Calculated properties

Within r2SCAN+rVV10, a two-dimensional crystal of indium zirconium iodide (In2ZrI6) (R-3) (4 ML) is found to have a calculated lowest direct bandgap of 1.541 eV.

Sr2ScO3Cl (P4/nmm) was studied in HSE, where its calculated lowest direct bandgap equals 5.735 eV.

A sheet of PbZnSeTe (P3m1) (2 layers) was studied in rVV10, where its calculated lowest direct bandgap equals 0.344 eV.

Within HLE17, the ordered Mg0.5Zn0.5Se (100) surface (Pmn21) (thickness t = 4.1 Å) is found to have a calculated lowest direct bandgap of 3.729 eV.

the MgZn2S2Se (100) surface (Imm2) (thickness t = 7.8 Å) was studied in HSE, where its calculated lowest direct bandgap equals 3.454 eV.

A (110)-oriented film of CsH2N (thickness ≈ 10 Å, indices referred to the ordered cell) was studied in HSE12, where its calculated lowest direct bandgap equals 3.088 eV.

ordered InSe0.5S0.5 (Imm2) was studied in r2SCAN+rVV10, where its calculated lowest direct bandgap equals 1.048 eV.

Within HSE, the famatinite-type In0.25Ga0.75N (100) surface (thickness t = 11.6 Å) is found to have a calculated lowest direct bandgap of 1.596 eV. When In0.25Ga0.75N (alloy, P63mc) is measured, the band gap is 2.55 eV (film, 105 nm, 295 K, optical transmission).

the ordered Hg0.6Zn0.4Te (11-20) surface (R3m) (thickness t = 4.5 Å) was studied in HISS, where its calculated lowest direct bandgap equals 2.613 eV.

Within HSEsol, a sheet of CaI2 (R-3m) (1 layer) is found to have a calculated lowest direct bandgap of 5.506 eV.

A sheet of GeTe (P3m1) (3 layers) was studied in HSE, where its calculated lowest direct bandgap equals 1.371 eV.

Within HSE, a sheet of W2SeTe3 (Cm) (3 layers) is found to have a calculated lowest direct bandgap of 1.061 eV.

A (100)-oriented film of sodium thallium bromide (Na2Tl3Br5) (about 13 Å thick, orientation given in the ordered crystal's axes, with silver in place of the outermost thallium) was studied in HSE12+SOC, where its calculated lowest direct bandgap equals 3.799 eV.

Within r2SCAN+D3(BJ), the Ca2MgAsSb (100) surface (Cmc21) (thickness t = 4.4 Å) is found to have a calculated lowest direct bandgap of 0.744 eV.

ordered Mg0.5Zn0.5S (P3m1) was studied in GW (G0W0 from r2SCAN), where its calculated lowest direct bandgap equals 4.124 eV.

The (100) surface plane of strontium telluride (SrTe2) (I4/mcm) (thickness t = 13.8 Å) was studied in HSE, where its calculated lowest direct bandgap equals 1.825 eV.